Calculated properties

Q: What does HSE06+BSE give for CsScCdF6 in #149?
A: The binding energy of the lowest direct exciton is 2.240 eV, the energy of the lowest bright exciton is 5.063 eV and the refractive index at 589 nm with excitons is 1.525.

Q: What does r2SCAN give for HfTa2 in #189?
A: The density is 15.28 g/cm³, the mean distance to the nearest neighbour is 2.934 Å, the lattice constant a is 5.177 Å, the lattice constant c is 5.060 Å and the mean distance from the Ta site to its 12 nearest neighbours is 3.022 Å.

Q: What does LC-ωPBE give for Ag2BrI in P42cm?
A: The computed band gap is 7.78 eV.

Q: What does rev-vdW-DF2 give for chair graphane (CH)?
A: The computed band gap is 3.55 eV.

Task: estimate the HSE06 result for distrontium cuprate in #71 (-2% uniaxial strain along [001]).
Answer: volume 14.4 Å³ per atom
Experiment gives unstrained Sr2CuO3 (Immm) a volume of 14.54 Å³/atom (diffraction).

Q: What does PBEsol give for Na3As-type sodium phosphide?
A: The elastic constant C33 is 63.65 GPa, the elastic constant C44 is 11.55 GPa, the Poisson's ratio (Hill average) is 0.251, the longitudinal speed of sound in a polycrystal is 5.137 km/s, the transverse speed of sound in a polycrystal is 2.963 km/s and the elastic Debye temperature is 345.0 K.

Task: estimate the r2SCAN result for AuPd2Sn2Sb in #166.
Answer: energy of formation -0.20 eV per atom

Q: What does WC give for ordered Sc0.5Ga0.5N in #166 (+1% uniaxial strain along [0001])?
A: The energy relative to the unstrained cell is 1.274 meV/atom and the uniaxial stress, positive in tension is 3.955 GPa.

Task: estimate the MS2 result for ordered MgSb0.25As1.75 in #1.
Answer: energy of mixing from MgSb2 and MgAs2 in the Pna21 structure 9.508 meV/atom

Q: What does r2SCAN give for InGa2P3 in #156 (-0.8% biaxial strain in the (0001) plane)?
A: The energy relative to the unstrained cell is 1.564 meV/atom and the mean in-plane stress, positive in tension is -1.441 GPa.

Q: What does r2SCAN give for AgCuZnSiTe2Se2 in #1?
A: The volume is 25.3 Å³ per atom.

Task: estimate the HSE06 result for Cd6S5Se in #157.
Answer: energy of formation -0.78 eV per atom

Task: estimate the HSE06 result for chalcopyrite cadmium tin arsenide in #122 (+1.6% biaxial strain in the (110) plane, other dimensions held).
Answer: energy relative to the unstrained cell 5.388 meV/atom and mean in-plane stress, positive in tension 1.969 GPa

Task: estimate the PBEsol result for PdNi2Sn4 in #166 (at 8 GPa) (remark: without LO-TO splitting).
Answer: top optical phonon 249 cm⁻¹

Task: estimate the HSE06 result for BaCu2Al in R-3m.
Answer: lowest optical phonon at the zone centre (negative if imaginary) 53.40 cm⁻¹

Q: What does PBEsol give for Ga2AlAs3 in #157?
A: The transverse speed of sound in a polycrystal is 2.929 km/s and the elastic Debye temperature is 342.1 K.

Q: What does PBEsol+DMFT give for VGe in #198?
A: The largest lasting moment of a d shell in the paramagnet is 0.212 μB, the largest instantaneous moment of a d shell is 1.911 μB and the mass enhancement of the quasiparticles is 1.295.

Q: What does B3LYP give for Ga4AsPSb2 in I-4?
A: The computed smallest direct gap is 0.976 eV.

Task: estimate the MACE-MPA-0+D3(BJ) (machine-learned potential) result for ordered HgS0.8Te0.2 in #160 (remark: without LO-TO splitting).
Answer: top optical phonon 264 cm⁻¹

Q: What does r2SCAN give for ordered AgCdInTe0.5Se2.5 in #1 (remark: without LO-TO splitting)?
A: The top optical phonon is 220 cm⁻¹.

Task: estimate the HSE06 result for Ti2Al in #194.
Answer: volume 16.3 Å³ per atom

Task: estimate the r2SCAN result for ordered Cd0.5Hg0.25Zn0.25Se in #156 (on the lattice of Cd2HgZnS4).
Answer: mean distance to the nearest neighbour 2.470 Å and mean distance from the Se site to its 4 nearest neighbours 2.503 Å

Task: estimate the PBEsol+DMFT result for WCo in P4/mmm.
Answer: computed band gap 0.00 eV

Q: What does PBEsol give for Pd4ZnGaP in P4/mmm?
A: The bulk modulus is 171 GPa.